DFT results

At the DFT-PBEsol level, MnNiGe in P63/mmc shows a volumetric mass density of 8.602 g cm⁻³, a mean nearest-neighbour distance of 2.404 Å, a cell parameter a of 4.011 Å, a lattice parameter c of 5.162 Å and an average Ni-site bond length (11 nearest neighbors) of 2.547 Å. Experimentally, MnNiGe (P63/mmc) has a = 4.066, c = 5.392 Å (Ni2In type).
According to DFT-PBEsol, HfRh3B in Pm-3m (in the unit cell of LaRh3B) has a mean nearest-neighbour distance of 2.287 Å and an average Hf-site bond length (12 nearest neighbors) of 2.987 Å.
At the PET-MAD-S 1.6+D3(BJ) (machine-learned potential) level, C28H24N2O4S4 in P-1 (external pressure of 1.5 GPa) shows a lowest optical phonon frequency at Γ (imaginary shown as negative) of 53.81 cm⁻¹.
According to hybrid DFT (HSE06), LaRuZn4 in F-43m has a volume of 17.0 A^3/atom.
According to DFT (r2SCAN), gamma-lanthanum metal has a volume of 38.3 A^3/atom. In the lab, La (Fm-3m) shows a volume of 37.03 Å³/atom (diffraction).
At the HISS level, O1-nickel(IV) oxide shows a calculated band gap E_g of 2.99 eV.
At the DFT-PBEsol level, SrC2 in C2/m shows an E_f of 0.08 eV atom⁻¹. Experiment gives SrC2 (tetragonal, I4/mmm) a formation enthalpy of -75 kJ/mol (298.15 K).
At the DFT (LDA) level, Cs2LiBiCl6 in Fm-3m shows a volume of 27.1 A^3/atom.
At the DFT (LDA) level, Zr2Sn3Se10 in C2/m (uniaxially strained by +1.6% along [010]) shows a DOS within ~0.4 eV of E_F of 0.170 states/eV per atom, an E_strained − E_unstrained of 1.928 meV per atom and a stress along the uniaxial loading direction (positive for tension) of 1.538 GPa.
According to PET-OMat-S (machine-learned potential), TiTaRh5Pt in Pmm2 has a lowest optical phonon frequency at Γ (imaginary shown as negative) of 111.0 cm⁻¹.
At the PET-OMAD-S (machine-learned potential) level, TaPd2Al in P63/mmc (remark: without LO-TO splitting) shows an ω_max(Γ) of 347 cm⁻¹.
At the DFT (r2SCAN) level, PbZn3SeTe3 in Amm2 shows an electron effective mass m* of 0.23 m₀.
At the DFT-PBEsol level, Sr2CdH6 in I4/mmm shows an electron effective mass m* of 0.42 m₀.
According to rev-vdW-DF2, Fe3Mn in P2/m has a net spin moment of 1.79 Bohr magnetons per atom.
At the rev-vdW-DF2 level, Mg3Sn4GeO8 in Pm (at 6 GPa) shows a volumetric mass density of 5.441 g cm⁻³, a mean nearest-neighbour distance of 2.024 Å, a minimum distance from Mg to its nearest neighbors of 1.939 Å, a longest Mg bond length in the first coordination shell of 2.262 Å and a change in cell volume of -11.93 %.
According to DFT (r2SCAN), Hf5Ti3Cr6 in Pm has a volume of 16.2 A^3/atom.